formula; space group; case; functional; remark; result; measured
PtNi5Si3; No. 38; biaxial ε_∥ = -1.2%, (001) plane; DFT-PBEsol; -; V/N 11.5 Å3/atom; -
33R-SiC; No. 160; -; DFT-HSE06; -; calculated minimum direct band gap 4.164 eV; SiC (3C, F-43m): smallest direct gap 6.0 eV (298 K)
YCo4Ni; No. 187; -; SevenNet-0 (machine-learned potential); -; minimum optical phonon frequency ω_min at the Γ point (imaginary modes negative) 84.57 cm^-1; -
AlBN2; No. 26; uniaxial strain ε = +3% along [100]; CHGNet 0.3.0+D3(BJ) (machine-learned potential); -; V/N 8.1 Å3/atom; -
GeHfO4; No. 11; -; DFT-PBEsol; -; "d_min(O–first shell) 1.733 Å; distance from oxygen to the furthest atom in its first coordination sphere 2.120 Å"; -
TaMo6; No. 69; uniaxial strain ε = +2% along [010]; DFT-PBE; -; "distance from molybdenum to the furthest atom in its first coordination sphere 3.249 Å; average transverse strain -0.590 %"; -
YSc2InN4; No. 66; -; DFT-PBE; -; hole effective mass (harmonic mean over directions) 0.374 m0; -
HfW3C2; No. 194; -; PET-OMAD-S (machine-learned potential); without LO-TO splitting; highest-frequency Γ mode without LO–TO splitting 674 cm^-1; -
CdHg2Zn2S5; Imm2; -; Stillinger-Weber (force field); without LO-TO splitting; highest-frequency Γ mode without LO–TO splitting 448 cm^-1; -
W4BS; No. 119; -; r²SCAN+rVV10; -; calculated VBM–CBM gap 0.00 eV; -
protoenstatite (MgSiO3); -; biaxial ε_∥ = -2.4%, (001) plane; PET-OMAD-S+D3(BJ) (machine-learned potential); -; V/N 10.2 Å3/atom; unstrained MgSiO3 (Pbcn): volume 10.76 Å³/atom (298 K, diffraction)
KBiTi2O6; Fm-3m; -; DFT-PBE; -; enthalpy of formation -2.32 eV per atom; -
ordered MoS1.5Se0.5; No. 156; uniaxial strain ε = -3% along [1-100]; GW (G0W0 from LDA); doubtful; calculated VBM–CBM gap 1.23 eV; MoS1.5Se0.5 (alloy, P63/mmc): optical gap 1.79 eV (1 layer, photoluminescence)
ordered Al0.5Ga0.5As; No. 31; -; GFN1-xTB (tight binding); -; total-energy difference E − E(ordered P3m1) -1.088 meV/atom; -
Cs2NaAuCl6; No. 139; (110) biaxial strain, ε_∥ = +2.4%, ε_⊥ = 0; DFT-PBE; -; "hole effective mass (harmonic mean over directions) 2.627 m0; ΔE vs. the undeformed cell 1.808 meV/atom; direction-averaged in-plane stress σ_ip (positive for tension) 0.541 GPa"; -
ordered PbZr0.5Hf0.5O3; No. 123; -; DFT-PBEsol; -; enthalpy of formation -2.55 eV per atom; -
InLiO; P4/mmm; -; DFT-r2SCAN; -; D(E) averaged from about 0.2 eV below to about 0.2 eV above E_F 0.124 states/eV per atom; -
Sc3HfRu8; No. 160; -; PET-OMat-S (machine-learned potential); without LO-TO splitting; highest-frequency Γ mode without LO–TO splitting 292 cm^-1; -
Co5PdGe2Si; Amm2; -; DFT-r2SCAN; -; "D(E) averaged from about 0.2 eV below to about 0.2 eV above E_F 0.360 states/eV per atom; spin polarization around the Fermi energy -45.77 %; maximum spin magnetic moment on a single atom 1.353 μB"; -
SiO2; No. 182; biaxial ε_∥ = +1.2%, (10-10) plane; DFT (LDA); -; "ΔE vs. the undeformed cell 2.355 meV/atom; direction-averaged in-plane stress σ_ip (positive for tension) 2.090 GPa"; -
Fe3Co5Pt8; No. 38; -; DFT-PBEsol; -; calculated VBM–CBM gap 0.00 eV; -
YInO3; R32; -; DFT-PBEsol; -; "C33 193.5 GPa; C44 59.92 GPa"; -
BiSbTe3; -; two-dimensional (2D) nanosheet; DFT-PBEsol; -; "lattice parameter a 4.283 Å; cell parameter along the b axis 7.432 Å; mean NN distance 3.018 Å; vertical distance between the top and bottom atoms 7.458 Å"; -
ordered In0.75Ga0.25P0.25Sb0.75; No. 25; biaxial ε_∥ = +0.75%, (001) plane; r²SCAN+D3(BJ)-ATM; -; "ΔE vs. the undeformed cell 0.807 meV/atom; direction-averaged in-plane stress σ_ip (positive for tension) 0.556 GPa"; -